DFT results

Task: estimate the DFT (PBEsol) result for Ga2 N1 Sb1 (#156) (under an applied pressure of 10 GPa).
Answer: V/N 16 Å³ per atom

Task: estimate the optB88-vdW result for Ca1 Se1 (#194).
Answer: V/N 27 Å³ per atom

Task: estimate the hybrid DFT (HSE06) result for Cd1 Pd7 (#225) ((110) in-plane biaxial strain of -1.2%).
Answer: V/N 15 Å³ per atom

Q: What does hybrid DFT (HSE06) give for Cr1 H6 Na3 (#12)?
A: The V/N is 11 Å³ per atom.

Task: estimate the hybrid DFT (HSE06) result for Ge1 Si5 Ti3 (#5).
Answer: V/N 14 Å³ per atom

Q: What does PET-OMAD-S (machine-learned potential) give for Cu4 Mg1 Zr1 (#216)?
A: The V/N is 14 Å³ per atom.

Q: What does DFT-LDA give for Sb2AsS2 (C2/m)?
A: The V/N is 23 Å³ per atom.
Measurements on it find a volume of 24.04 Å³/atom (diffraction).

Q: What does DFT (PBEsol) give for Al3 Au2 Ga1 Zr2 (#69)?
A: The V/N is 17 Å³ per atom.

Task: estimate the DFT (r2SCAN) result for In5As2Sb3 (R-3m).
Answer: V/N 26 Å³ per atom

Q: What does DFT (PBEsol) give for Sc6 Se5 (#12)?
A: The V/N is 21 Å³ per atom.

Q: What does DFT (PBEsol) give for P9 S2 Se4 (#2)?
A: The V/N is 21 Å³ per atom.

Q: What does DFT (r2SCAN) give for C3 La2 Mo2 (#12)?
A: The V/N is 17 Å³ per atom.

Task: estimate the DFT (r2SCAN) result for Ge2 Si5 Sn3 (#44).
Answer: V/N 25 Å³ per atom

Q: What does SevenNet-0 (machine-learned potential) give for F6 Pt1 Sr1 (#225)?
A: The V/N is 21 Å³ per atom.

Task: estimate the GFN1-xTB (tight binding) result for C1 Si7 Sn8 (#160) (under an applied pressure of 1 GPa).
Answer: V/N 25 Å³ per atom

Task: estimate the DFT (r2SCAN) result for YIn2AlN4 (C2/m).
Answer: V/N 12 Å³ per atom